compound	space group	case	measured	method	remark	result
Rb2Au2SeTe	Amm2, #38	(010) face, thickness t = 3.5 Å	-	HSE06	doubtful: the cells may differ in a second way, such as a distortion that only some of them made, so their differences needn't come from the stated change	calculated smallest direct gap 2.204 eV
MgCdZnTe3	Cm, #8	(010) face, thickness t = 4.5 Å	-	HISS+SOC	-	calculated smallest direct gap 3.382 eV
In5GaP6	C2, #5	(100) face, thickness t = 18.5 Å	-	LDA	doubtful: the result may owe much to the strain of another method's geometry	calculated smallest direct gap 0.948 eV
RbBrF2	R-3m, #166	(11-20) face, thickness t = 6.8 Å	-	HSE06	-	calculated smallest direct gap 4.641 eV
GaTaO4	Pnc2	(110) surface, 8.5 Å film	-	PBEsol	-	calculated smallest direct gap 3.366 eV
BaPb2C2O6F2	R-3m, #166	-	-	PBEsol	-	calculated smallest direct gap 4.132 eV
InAl4P2As3	Cm, #8	-	-	r2SCAN+D3(BJ)	-	calculated smallest direct gap 2.304 eV
ordered In1.5Al0.5O3	P-6m2, #187	-	-	HSE06	-	calculated smallest direct gap 3.243 eV
H3CdSI3	P1, #1	nanosheet, 2L	-	HISS	-	calculated smallest direct gap 3.427 eV; hole mass (harmonic mean over directions) 1.312 m_e
c-BP	-	(110) face, thickness t = 14.4 Å	BP (F-43m): smallest direct gap = 4.25 eV (film, photo- and electroreflectance)	LDA	-	calculated smallest direct gap 1.228 eV
GaAlNAs	P2221, #17	(110) face, thickness t = 3.6 Å	-	r2SCAN	-	calculated smallest direct gap 2.853 eV
ordered CdS0.2Se0.8	I-4, #82	-	-	HISS	-	calculated smallest direct gap 1.970 eV
BeHgS2	I-42d	(110) surface, 7.7 Å film	-	HSE06	-	calculated smallest direct gap 3.150 eV
BeTlCl3	C2/m, #12	(110) face, thickness t = 20.4 Å	-	r2SCAN	-	calculated smallest direct gap 4.689 eV
AlSiO3	P-31m, #162	(10-10) face, thickness t = 4.1 Å	-	HSE06	-	calculated smallest direct gap 4.392 eV
Mg2CdZnS4	Cm, #8	(010) face, thickness t = 9.9 Å	-	HSE06	-	calculated smallest direct gap 3.703 eV